Computed values

RhPdBi (P4/nmm, no. 129) by r²SCAN → formation energy per atom -0.17 eV atom⁻¹
Na2NiPoO6 (P-31c, no. 163) by r2SCAN+U → formation energy per atom -1.21 eV atom⁻¹
Y2Fe2RhIr2B4 (Fmmm, no. 69) by r²SCAN → formation energy per atom -0.58 eV atom⁻¹
Zr6Pt2C (P21/c, no. 14) by r²SCAN → formation energy per atom -0.75 eV atom⁻¹
RbCrW2O8 (P-3m1, no. 164) by r2SCAN+U → formation energy per atom -2.27 eV atom⁻¹
Zr2Co (C2/m, no. 12) by r²SCAN → formation energy per atom -0.16 eV atom⁻¹; vs experiment: Zr2Co (I4/mcm): formation enthalpy = -79.19 kJ/mol, or -0.2736 eV/atom (298 K, direct synthesis calorimetry)
TlGdSe4 (P4/nbm) by r2SCAN+rVV10 → formation energy per atom -1.05 eV atom⁻¹
V4AuC2S (P-6m2) by r²SCAN → formation energy per atom -0.64 eV atom⁻¹
CaAlF5 (Immm) by r²SCAN → formation energy per atom -4.01 eV atom⁻¹
Sr5Al2Sb6 (Pbam, no. 55) by r2SCAN+rVV10 → formation energy per atom -0.99 eV atom⁻¹
Ba3Bi2MnO9 (P-3m1) by r2SCAN+U → formation energy per atom -2.19 eV atom⁻¹
Rb3V2Br9 (P63/mmc, no. 194) by r2SCAN+U+rVV10 → formation energy per atom -1.50 eV atom⁻¹
FeH2Cl2 (Cccm, no. 66) by r2SCAN+U+rVV10 → formation energy per atom -0.67 eV atom⁻¹
CaAg5Zn2 (Immm, no. 71) by r²SCAN → formation energy per atom -0.10 eV atom⁻¹
tetragonal NH4I by r2SCAN+rVV10 → formation energy per atom -0.50 eV atom⁻¹; vs experiment: NH4I (Fm-3m): formation enthalpy = -201.4 kJ/mol (298 K)
PdAl2 (I4/mmm, no. 139) by r²SCAN → formation energy per atom -0.59 eV atom⁻¹